DFT results

SCAN predicts that Al3PBiSb (P3m1) (remark: doubtful: the gap is so narrow that the bands may be crossed or inverted) has a calculated smallest direct gap of 0.082 eV. PBE0 gives monoclinic hafnium dioxide a calculated smallest direct gap of 6.451 eV. Experimentally, HfO2 (P21/c) has a smallest direct gap of 5.61 eV (monoclinic, powder, 300 K, diffuse reflectance). PBE0@PBE predicts that SnGeO4 (Cmmm) (-0.5% (001) biaxial strain) has a calculated smallest direct gap of 3.552 eV. PBE0@PBE gives 6H-GeC (P63mc) (started as P63mc (form 2)) a calculated smallest direct gap of 5.157 eV. PBEsol predicts that Ga2Se3 (P6122) (at 4.5 GPa) has a calculated smallest direct gap of 1.201 eV. As measured, Ga2Se3 (α, sphalerite, F-43m) at ambient pressure has a smallest direct gap of 2.1 eV. LDA gives WSTe (P-6m2) (at p = 6 GPa) (remark: doubtful: the gap is so narrow that the bands may be crossed or inverted) a calculated smallest direct gap of 0.482 eV. PBE gives the calcium hafnium tin oxide Ca2HfSnO6 (P4/mmm) (in the Sr2HfSnO6 lattice) a calculated smallest direct gap of 3.059 eV. revTPSS gives AgLi3H8N4 (I-4) (+1.5% (001) biaxial strain) a calculated smallest direct gap of 2.223 eV.